Calculated properties

Crystal; Space group; Case; Theory; Remark; Result; observed
green phase BaHo2CuO5; -; -; HSE06+D3; -; E_form -2.97 eV/atom; -
Ba2InSbSe5; No. 36; r2SCAN+rVV10 optimized structure; G0W0@PBE; -; calculated energy gap 1.59 eV; band gap = 1.92 eV (powder)
EuBiW2O9; No. 62; -; revPBE; -; total magnetic moment per atom 0.46 μB/atom; -
L21 Ru2TiGe; -; -; HSE06+D3; -; calculated energy gap 0.59 eV; -
francisite (BiCu3O2(SeO3)2Cl); -; -; GGA-PBE; -; calculated lowest direct bandgap 0.62 eV; -
bismuth orthosilicate (Bi4Si3O12); No. 220; -; r²SCANh; -; ε∞ 3.75; -
pyrite-type MnTe2; Pa-3; -; SCAN; -; spin magnetic moment of Mn 4.34 μ_B; ordered moment = 5 μB (cubic, for Mn, 4.2 K)
zincblende cadmium telluride; -; -; MS2; -; V/N 34.4 Å3/atom; volume = 34.01 Å³/atom (diffraction)
α-diplatinum silicide; -; -; MS2; -; "unit cell dimension a 3.926 Å; unit-cell parameter c 5.916 Å"; a = 3.93, c = 5.92 Å (ZrH2 type)
bismuthinite (bismuth sulfide); -; r2SCAN+rVV10 optimized structure; r²SCANh; -; calculated energy gap 2.07 eV; band gap = 1.3 eV (298 K)
delafossite silver indium oxide; -; r2SCAN-optimized structure; G0W0 and the Wannier-Mott model, for the lowest exciton, which may be dark or indirect; estimated for the indirect exciton, with the direct one at 2.59 eV, and with the binding by the Wannier–Mott model; calculated Eg (optical) 1.70 eV; optical gap = 2.1 eV (from a Tauc plot, at an unstated temperature, by diffuse reflectance, on a powder)
cubic rubidium hexabromostannate; -; -; r²SCANh; -; unit cell dimension a 10.748 Å; a = 10.6 Å (J1_1 (K2PtCl6 type), diffraction)